silver cadmium indium selenide (AgCd₂InSe₄) (space group Cm, no. 8) was studied in DFT (PBEsol), where its average volume per atom equals 27.7 Å3/atom.
PdSeTe (space group P2₁/m, no. 11) was studied in DFT (PBEsol), where its average volume per atom equals 21.6 Å3/atom.
Within BLYP, WC-type HfS is found to have an average volume per atom of 18.1 Å3/atom.
Within GFN1-xTB (tight binding), W3MoS5Se3 (space group P3m1) (+0.8% uniaxial strain along [11-20]) (remark: doubtful: it relaxed to a cell whose proportions differ from the given one's by over 8%) is found to have an average volume per atom of 17.9 Å3/atom.
Hf2ZrS2Se4 (space group C2/m) (-3% biaxial strain in the (001) plane) was studied in HSE06+D3(BJ), where its average volume per atom equals 22.0 Å3/atom.
ordered AgGe₂Sb₂.₅As₀.₅ (space group Cm, no. 8) was studied in HSE06 hybrid DFT, where its average volume per atom equals 28.8 Å3/atom.
Within LAK, lanthanum nickel silicide (LaNi₂Si₂) (space group I4/mmm, no. 139) is found to have an average volume per atom of 16.7 Å3/atom.
Zr2CoNi (space group P21/m) (at 4 GPa) was studied in r2SCAN meta-GGA, where its average volume per atom equals 15.8 Å3/atom.
Within PET-MAD-S 1.6 (machine-learned potential), AgBr₂Cl₄Fr₂Y (space group I4/mmm, no. 139) is found to have an average volume per atom of 32.8 Å3/atom.
As₄BeCdGe₂ (space group I4̄, no. 82) was studied in HSE06 hybrid DFT, where its average volume per atom equals 22.4 Å3/atom.
the Ba-Mg-Cu compound BaMgCu (space group P4/nmm, no. 129) was studied in DFT (PBEsol), where its average volume per atom equals 28.3 Å3/atom.
MgHfCuZn (space group Imm2) was studied in HSE06 hybrid DFT, where its average volume per atom equals 16.7 Å3/atom.
Within r2SCAN meta-GGA, AsIn₂N (space group P3m1, no. 156) is found to have an average volume per atom of 21.5 Å3/atom.
the W-Al compound W₄Al₃ (space group I4/mmm, no. 139) was studied in r2SCAN meta-GGA, where its average volume per atom equals 15.4 Å3/atom.
Within PET-OMat-S (machine-learned potential), the Pd-Rh-Ga compound PdRh₂Ga₃ (space group P4/mmm, no. 123) is found to have an average volume per atom of 14.4 Å3/atom.
Within WC, Pb4Cd2Se5Te (space group P-3m1) (+1.5% biaxial strain in the (0001) plane) is found to have an average volume per atom of 27.4 Å3/atom.
the Li-Ag-Zn compound LiAgZn₂ (space group Fm3̄m, no. 225) was studied in DFT (PBEsol), where its average volume per atom equals 14.4 Å3/atom.
Al₃AsInN₃ (space group Pm, no. 6) was studied in HSE06 hybrid DFT, where its average volume per atom equals 14.0 Å3/atom.
cubic perovskite BaO₃Si (space group Pm3̄m, no. 221) was studied in r2SCAN meta-GGA, where its average volume per atom equals 10.9 Å3/atom.
the Zr-Ti-Sn compound Zr₂TiSn (space group P4/mmm, no. 123) was studied in r²SCAN+D3(BJ)-ATM, where its average volume per atom equals 20.6 Å3/atom.
lanthanum palladium arsenide (LaPdAs) (space group F4̄3m, no. 216) was studied in SCAN+rVV10, where its average volume per atom equals 23.6 Å3/atom.
Within AM05, niobium ruthenium oxide (NbRuO₄) (space group Cmmm, no. 65) is found to have an average volume per atom of 11.2 Å3/atom.
Within PET-OMat-S (machine-learned potential), the Cu-Rh-Pt-Al compound CuRhPt₂Al₄ (space group P4mm, no. 99) is found to have an average volume per atom of 14.1 Å3/atom.
the Pd-In compound Pd₇In (space group I4/mmm, no. 139) (+3% [100] uniaxial strain) was studied in GFN1-xTB (tight binding), where its average volume per atom equals 16.0 Å3/atom.
L12 Ir₃V was studied in DFT-LDA, where its average volume per atom equals 13.4 Å3/atom. Measurements on it find a volume of 13.83 Å³/atom (diffraction).
the Ba-Zn-Al compound BaZn₃Al (space group I4mm, no. 107) was studied in optPBE-vdW, where its average volume per atom equals 23.3 Å3/atom.
MnP-type NiSi (space group Pnma, no. 62) was studied in SOGGA, where its average volume per atom equals 11.7 Å3/atom. When NiSi (Pnma) is measured, the volume is 12.15 Å³/atom (diffraction).
Within PET-OMAD-S (machine-learned potential), WN (space group Fm-3m) is found to have an average volume per atom of 10.0 Å3/atom. Measurements on WN (P-6m2) find a volume of 10.23 Å³/atom (diffraction).
Within r²SCAN+D3(BJ), SnPtS2TeSe (space group C2/m) (-1.2% uniaxial strain along [010]) is found to have an average volume per atom of 24.1 Å3/atom.
ordered In₀.₂Al₀.₈N (space group R3̄m, no. 166) (pressurized to 8 GPa) was studied in DFT (PBEsol), where its average volume per atom equals 8.8 Å3/atom.
Within HSE06 hybrid DFT, HgF2 (space group Pnma) (+1% uniaxial strain along [100]) is found to have an average volume per atom of 13.9 Å3/atom. In the lab, unstrained HgF2 (Fm-3m) shows a volume of 14.17 Å³/atom (diffraction).
Within rVV10, molybdenum sulfide (MoS₃) (space group Pnma, no. 62) is found to have an average volume per atom of 24.7 Å3/atom.